Simulation summary

| Crystal | Space group | observed | Method | Result |
|---|---|---|---|---|
| K3Al2(AsO4)3 | Pna21 | volume = 16.60 Å³/atom (100 K, diffraction) | DFT (r2SCAN) | volume 17 Å³ per atom |
| RbSr(BH4)3 | Pna21 | - | DFT (r2SCAN) | Sr quadrupolar coupling constant CQ (absolute value) 9.69 MHz; highest nuclear quadrupole resonance frequency of strontium 1.53 MHz |